{"compound": "NbZrBaSe5", "space_group": "P-1, no. 2", "method": "r2SCAN meta-GGA", "density ρ [g/cm^3]": 5.08, "formation energy ΔE_cp relative to the most competing phases [meV atom⁻¹]": 31, "E_coh per atom [eV atom⁻¹]": 4.91}
{"compound": "AlOCl", "space_group": "Pmmn, no. 59", "method": "SCAN", "density ρ [g/cm^3]": 2.88, "experimental value": "density 2.6 g/cm³ (powder, X-ray density, X-ray diffraction)"}
{"compound": "AcThFe4Ge4", "space_group": "C2/m", "method": "r2SCAN meta-GGA", "V/N [Å³/atom]": 18.7}
{"compound": "Bi2Sb3P3", "space_group": "P4/mmm, no. 123", "method": "r2SCAN+rVV10", "calculated band gap E_g [eV]": 0.00}
{"compound": "Fe3Cr3Ge2C", "space_group": "Amm2, no. 38", "method": "r2SCAN meta-GGA", "magnetic moment [μB per atom]": 0.00}
{"compound": "Sc6O5", "space_group": "Cmmm", "method": "r2SCAN meta-GGA", "magnetic moment [μB per atom]": 0.00}
{"compound": "FeSb3O6", "space_group": "Cc, no. 9", "method": "r2SCAN+U+rVV10", "V/N [Å³/atom]": 15.4}
{"compound": "Au3RuP3", "space_group": "P21, no. 4", "method": "r2SCAN+rVV10", "magnetic moment [μB per atom]": 0.00}
{"compound": "W3S7", "space_group": "C2", "method": "r2SCAN+rVV10", "formation enthalpy [eV atom⁻¹]": -0.81}
{"compound": "HfScSi", "space_group": "P4/nbm, no. 125", "method": "r2SCAN meta-GGA", "V/N [Å³/atom]": 19.4}
{"compound": "FeBi2Te5", "space_group": "P-1, no. 2", "method": "r2SCAN+rVV10", "formation enthalpy [eV atom⁻¹]": -0.15}
{"compound": "low cristobalite (SiO2)", "method": "r2SCAN meta-GGA", "V/N [Å³/atom]": 14.3, "experimental value": "volume 14.11 Å³/atom (10 K, diffraction)"}